Calculated properties

- Pt1 Sn1 Y2 (#225): r2SCAN meta-GGA shear modulus 22 GPa, Young's modulus 61 GPa
- 1T-TaS2 (P-3m1): r2SCAN meta-GGA shear modulus 25 GPa, Young's modulus 61 GPa
- Pb2 Rb2 Te3 (#15), (11-1) surface: r²SCAN+rVV10 surface energy 0.27 J/m²
- Mg2 Pd5 Pt4 (#2): revTPSS density 13.75 g/cm³, states at Fermi level 1.03 per eV per atom
- o-CsCu5S3: DD-r²SCANH with spin-orbit coupling calculated band gap 1.30 eV [expt.: band gap = 1.41 eV (UV-vis diffuse reflectance)]
- Fe1 Ga1 Ni1 O4 (#74): r2SCAN meta-GGA largest atomic moment 3.64 μB, magnetisation 0.49 T, lead of parallel spins over the best other order -165 meV per magnetic atom
- Bi1 Ga2 Sb1 (#122), face: (0 0 1): a learned potential, on slabs that it relaxed and DFT didn't mean surface energy of the equilibrium shape, from slabs that a learned potential relaxed and DFT didn't 0.62 J/m², share of the equilibrium shape on its main form of face, from slabs that a learned potential relaxed and DFT didn't 39 %, flatness of the equilibrium shape, from slabs that a learned potential relaxed and DFT didn't 1, elongation of the equilibrium shape, from slabs that a learned potential relaxed and DFT didn't 1.01, sphericity of the equilibrium shape, from slabs that a learned potential relaxed and DFT didn't 0.96, share of the equilibrium shape on {001}, from slabs that a learned potential relaxed and DFT didn't 0.00 %
- Cd1 Pt2 Sb1 (#225): r²SCAN+rVV10 formation energy -0.21 eV per atom